Formula, Space group, System, Method, Remark, Result, observed
InGa7Se6S2, P3m1, -, PET-OMAD-S+D3(BJ) (machine-learned potential), -, bulk modulus 40 GPa, -
monoclinic Al2NiRh, No. 8, -, HSEsol, -, density of states within about 0.2 eV of the Fermi level 0.276 states/eV per atom; mean Fermi velocity 6.787 10⁵ m/s, -
cubic AlO6Pb2Ta, No. 225, -, GGA-PBEsol, -, elastic constant C44 110.4 GPa; Poisson's ratio (Hill average) 0.279; longitudinal speed of sound in a polycrystal 5.648 km/s; transverse speed of sound in a polycrystal 3.128 km/s; elastic Debye temperature 453.2 K, -
YClBr2, C2/m, +1.5% biaxial strain in the (001) plane, PET-MAD-S 1.6+D3(BJ) (machine-learned potential), -, volume 34.7 Å³ per atom, -
orthorhombic PtSn, No. 62, -, HSE, -, calculated band gap 0.00 eV, "PtSn (B8_1, P63/mmc): band gap = 0 eV (a metal, no gap)"
tetragonal Ga2GeMgN4, No. 121, -, HSE, -, calculated band gap 3.44 eV, -
tetragonal NbNi, No. 129, -, GGA-PBEsol, -, density of states within about 0.2 eV of the Fermi level 0.752 states/eV per atom; mean Fermi velocity 3.413 10⁵ m/s; shear modulus (Hill average) 48.71 GPa; Young's modulus (Hill average) 135.6 GPa; elastic constant C11 239.2 GPa; elastic constant C12 221.2 GPa, NbNi (amorphous): Young's modulus = 129.4 GPa
orthorhombic AlAsMgO, No. 29, -, r²SCAN, -, volume 16.6 Å³ per atom, -
orthorhombic ordered Sc0.8Ga0.2N, No. 71, -, r²SCAN, -, volume 11.0 Å³ per atom, -
Nb2Tl, I4/mmm, -, HSE, without LO-TO splitting, highest zone-center phonon 219 cm⁻¹, -
Ba2RuInO6, Fm-3m, -, GGA-PBEsol, not the ground state, bulk modulus 154 GPa, -
trigonal Ca2S3Sn, No. 164, -, MVS, -, hole mass (harmonic mean over directions) 0.538 m_e, -
hexagonal CaCuSb, No. 194, on the lattice of CaCuAs, AM05, -, lowest optical phonon at the zone centre (negative if imaginary) -59.39 cm⁻¹, -
rhombohedral Al3LaPt4, No. 166, -, r2SCAN+SOC, -, density of states within about 0.2 eV of the Fermi level 0.260 states/eV per atom, -
rhombohedral GaS, No. 160, -, r2SCAN0, -, calculated smallest direct gap 3.715 eV, GaS (P63/mmc): smallest direct gap = 2.92 eV (modulated reflectance at room temperature)
tetragonal RhW, No. 129, -, GGA-PBEsol, -, formation energy -0.06 eV per atom, -
Hf2TiS4Se2, P3m1, on the lattice of Hf2SnS4Se2, HSE06+D3(BJ), -, calculated smallest direct gap 1.064 eV, -
Nb2Pd, Fmmm, +1% biaxial strain in the (100) plane, HSE, -, "density of states within about 0.2 eV of the Fermi level 0.555 states/eV per atom; mean Fermi velocity 6.247 10⁵ m/s; energy relative to the unstrained cell 1.696 meV/atom; mean in-plane stress, positive in tension 1.633 GPa", -
tetragonal Mg3RuTi2, No. 123, -, DFT-LDA, -, formation energy -0.14 eV per atom, -
tetragonal AgAuSc, No. 107, -1% uniaxial strain along [110], r2SCAN+SOC, -, "density of states within about 0.2 eV of the Fermi level 0.345 states/eV per atom; mean Fermi velocity 5.647 10⁵ m/s; energy relative to the unstrained cell 1.084 meV/atom; uniaxial stress, positive in tension -1.879 GPa", -
zinc-blende ZnSe, F-43m, +2.25% shear strain between [110] and [001], r²SCAN, -, mean distance to the nearest neighbour 2.445 Å; shortest distance from Zn to its first shell of neighbours 2.445 Å; longest distance from Zn to its first shell of neighbours 2.461 Å, -
TaWSe3Te, P3m1, +1.5% biaxial strain in the (0001) plane, rVV10, without LO-TO splitting, highest zone-center phonon 267 cm⁻¹, -
Al2Si2O7, C2/m, on the lattice of Sc2Si2O7, r²SCAN, -, calculated smallest direct gap 4.530 eV, -
tetragonal Al2InP3, No. 119, -, PET-OMAD-S (machine-learned potential), -, shear modulus (Hill average) 36.14 GPa; Young's modulus (Hill average) 93.69 GPa; elastic constant C11 134.6 GPa; elastic constant C12 36.44 GPa; elastic constant C13 59.98 GPa; elastic constant C33 107.2 GPa, -